Computed values

At the PET-MAD-S 1.6 (machine-learned potential) level, CaMgTe2 [P3m1] (+1.2% biaxial strain in the (0001) plane) shows a volume of 39.2 Å^3/atom.

At the revPBE level, a two-dimensional crystal of TaTe$_{2}$ (tantalum ditelluride) (remark: doubtful) shows a near-Fermi-level density of states (DOS, window half-width ≈ 0.2 eV) of 0.651 states/eV per atom.

According to PET-OMAD-S (machine-learned potential), PbCdTe2 [R-3m] (-0.5% biaxial strain in the (11-20) plane) has a volume of 29.8 Å^3/atom.

At the PBE level, AlGaAu$_{3}$La [#10] shows a near-Fermi-level density of states (DOS, window half-width ≈ 0.2 eV) of 0.449 states/eV per atom.

At the rSCAN level, MgLi$_{6}$Cl$_{8}$ [#225] shows a calculated E$_{g}$ of 7.22 eV.

At the PBEsol level, CoFe$_{4}$Mn$_{3}$ [#12] shows a lattice constant a of 7.904 Å, a unit-cell edge length b of 5.539 Å, a c-axis length of 5.603 Å, a crystallographic density D$_{x}$ of 8.499 g cm⁻³, a mean NN distance of 2.413 Å and a lattice parameter β (conventional cell) of 134.6 degrees.

According to PBE, Sn$_{2}$AuPd$_{2}$Cu [#164] (at 7.5 GPa) has a calculated E$_{g}$ of 0.00 eV.

In experiments on Ni2CuSn (Fm-3m), the volume is 13.05 Å³/atom (diffraction). According to SevenNet-l3i5 (machine-learned potential), Ni2CuSn [Fm-3m] has a volume of 13.3 Å^3/atom.

At the PET-OMat-S (machine-learned potential) level, ordered GaP$_{0.25}$As$_{0.75}$ [#160] (+1% biaxial strain in the (0001) plane) shows a ΔE vs. the undeformed cell of 2.149 meV/atom and a ⟨σ$_{∥}$⟩ (tension positive) of 1.446 GPa.

At the LDA level, Li$_{2}$N$_{2}$S$_{3}$O$_{3}$ [#5] (+2% uniaxial strain along [100], other dimensions held) shows a calculated smallest direct gap of 1.049 eV.

According to RPBE, Ti$_{2}$PbBaO$_{6}$ [#38] has a volume of 14.0 Å^3/atom.

According to MACE-MPA-0 (machine-learned potential), Ga$_{2}$Ni$_{2}$TaSc [#26] has a shear modulus (VRH average) of 46.83 GPa, a VRH Young's modulus of 126.1 GPa, a Poisson's ratio (Voigt–Reuss–Hill average) of 0.346, a longitudinal wave speed c$_{L}$ in a polycrystal of 4.736 km/s, a transverse wave speed c$_{T}$ in a polycrystalline solid of 2.295 km/s and a θ$_{D}$^el of 311.2 K.

According to TPSS, Al$_{4}$CuRh [#123] has a near-Fermi-level density of states (DOS, window half-width ≈ 0.2 eV) of 0.470 states/eV per atom.

At the PET-OMAD-S+D3(BJ) (machine-learned potential) level, rhombohedral Bi3AlO6 [R3] ((0001) plane strained biaxially by +3%) shows a volume of 13.7 Å^3/atom.

According to PBEsol, TiVSi4 [Amm2] (-1.2% biaxial strain in the (010) plane) has a lattice constant a of 3.509 Å, a unit-cell edge length b of 3.488 Å, a c-axis length of 12.86 Å, a crystallographic density D$_{x}$ of 4.455 g cm⁻³, a mean NN distance of 2.460 Å and a shortest Si–neighbor distance in the first coordination shell of 2.380 Å.

When unstrained YNbO4 (C2/c) is measured, the volume is 12.36 Å³/atom (diffraction). At the PET-OMat-S+D3(BJ) (machine-learned potential) level, YNbO$_{4}$ (yttrium niobate) [#13] (+1.5% biaxial strain in the (010) plane) shows a volume of 12.5 Å^3/atom.